Computed values

Within r2SCAN, HoIrGe2 in Immm is found to have a mean Bader basin volume (Ho) of 15.9 Å³, a mean Bader basin volume (Ir) of 22.7 Å³ and a mean Bader basin volume (Ge) of 18.1 Å³. Within r2SCAN, Al3AuPd2 in P4/mmm, No. 123 is found to have a resistivity times mean free path along worst axis of 11.2 ×10⁻¹⁶ Ω m². IrNa4SbO6 in C2, No. 5 was studied in r2SCAN, where its mean Bader charge (Na) equals 0.87 e, its mean Bader charge (Ir) equals 1.33 e, its mean Bader charge (Sb) equals 2.87 e and its mean Bader charge (O) equals -1.28 e. Al2Pt3PdLa2 in P3m1, No. 156 was studied in r2SCAN, where its permittivity at 633 nm (ε1) equals -3.3 and its permittivity at 633 nm (ε2) equals 10. Ga4IrRh2Sr in R-3m, No. 166 was studied in r2SCAN, where its reflectance (450 nm) equals 39 %, its reflectance (550 nm) equals 52 %, its reflectance (633 nm) equals 50 % and its reflectance (650 nm) equals 50 %. Zr3S4 in P-1, No. 2 was studied in r2SCAN, where its energy of formation equals -1.83 eV per atom. SnPd5Ti6 in Immm, No. 71 was studied in r2SCAN, where its electrons per atom (filled shells, Ti 3d) equals 2.9, its band centre from the Fermi level (filled shells, Ti 3d) equals -1.72 eV, its electrons per atom (filled shells, Pd 4d) equals 9.2, its band centre from the Fermi level (filled shells, Pd 4d) equals -3.76 eV, its electrons per atom (filled shells, Sn 5s) equals 1.4 and its band centre from the Fermi level (filled shells, Sn 5s) equals -8.35 eV. Within r2SCAN, icosahedral boron arsenide (B6As) is found to have a hydrostatic bulk modulus of 190 GPa. In experiments on it, the bulk modulus is 150 GPa (powder, 300 K, synchrotron X-ray diffraction in a diamond anvil cell).